SrAu2AgZn2 (space group P-3m1), (10-10) surface, 3.9 Å film / GGA-PBEsol / calculated bandgap energy: 0.00 eV
MnFe2Pt (space group I4/mmm) / HSE12s (remark: not the ground state) / calculated bandgap energy: 0.00 eV
Ga3NAsSb (100) surface (space group Imm2), 3.7 Å thick / GGA-PBEsol / calculated bandgap energy: 0.00 eV
PbHfO3 (lead hafnium oxide) (space group R-3) / r²SCAN / calculated bandgap energy: 3.37 eV; vs observed: PbHfO3 (perovskite, Pbam): band gap = 3.4 eV (optical measurement)
BaSrCdAs2 (100) surface (space group Cmc21), 4.5 Å thick / HSEsol / calculated bandgap energy: 1.40 eV
VPt3Zn2 (space group P4/mmm) / r²SCAN / calculated bandgap energy: 0.00 eV
In2HfO5 (001) surface (space group Cmcm), 5.4 Å thick / HSE / calculated bandgap energy: 2.88 eV
Ta3WMo2 (space group Cmmm), (100) surface, 11.5 Å film / HSEsol+SOC / calculated bandgap energy: 0.00 eV
Cd2SSe (001) surface (space group Pmmn), 7.8 Å thick / HISS / calculated bandgap energy: 1.11 eV
Nb2In (space group P21/m) / HSEsol / calculated bandgap energy: 0.00 eV
Cs2AuCuSe2 (space group C2/m) / HSE / calculated bandgap energy: 2.50 eV
MgYAuCu (space group F-43m), (110) surface, 4.7 Å film / HSE / calculated bandgap energy: 0.00 eV
Ga5P3As2 (space group Imm2), (100) surface, 7.8 Å film / HSE / calculated bandgap energy: 1.84 eV; vs observed: bulk GaAs0.4P0.6 (alloy, F-43m): band gap = 2.1 eV (300 K)
Co2TeO3Cl2 (space group P21/m) / HISS / calculated bandgap energy: 4.69 eV
LiO3 (space group Imm2) / HISS / calculated bandgap energy: 0.00 eV
Sc3PtZn3Si2 (space group P-62m) / HSE / calculated bandgap energy: 0.00 eV
CaSe2O5 (space group C2/c), (001) surface, 13.4 Å film / HISS / calculated bandgap energy: 5.62 eV
InGaSSe2 (space group R3m), ultrathin sheet, 2 ML / HSE06+D3(BJ) (remark: doubtful: the run may have ended in a false, metastable or unconverged electronic or spin state) / calculated bandgap energy: 1.13 eV
Ir2InGa (space group P4/mmm), (110) surface, 6.3 Å film / HSE / calculated bandgap energy: 0.00 eV
clinopyroxene LiFeSi2O6 (110) surface (space group C2/c), 12.6 Å thick / r²SCAN (remark: not the ground state; doubtful: two programs disagree under PBEsol) / calculated bandgap energy: 1.52 eV
MgCu2Zn4 (0001) surface (space group R-3m), 6.2 Å thick / HSE / calculated bandgap energy: 0.00 eV
SrCaSn (110) surface (space group F-43m), 16.3 Å thick / HSE / calculated bandgap energy: 0.80 eV
Ta5Ru (010) surface (space group Cmmm), 20.5 Å thick / r²SCAN / calculated bandgap energy: 0.00 eV
Mg2STe (space group P3m1) / HSE / calculated bandgap energy: 2.37 eV
Y2PdGa (space group Fm-3m) / r²SCAN / calculated bandgap energy: 0.00 eV
CsRbHOCl (space group Cm), (010) surface, 10.8 Å film / HSE / calculated bandgap energy: 3.29 eV
CaAuIn (100) surface (space group Pnma), 7.3 Å thick / HSE / calculated bandgap energy: 0.00 eV
Ge6SiC (010) surface (space group Cm), 7.5 Å thick / HISS / calculated bandgap energy: 0.63 eV
YNpSb2 (space group P4/mmm) / HISS / calculated bandgap energy: 0.00 eV
PbZn2CdSSe3 (space group Pmm2) / HSE / calculated bandgap energy: 1.61 eV
ZrS2I2 (space group P-1) / PBE0 / calculated bandgap energy: 2.86 eV
Ca2Mg3Ag (10-10) surface (space group P63/mmc), 10.5 Å thick / r²SCAN / calculated bandgap energy: 0.00 eV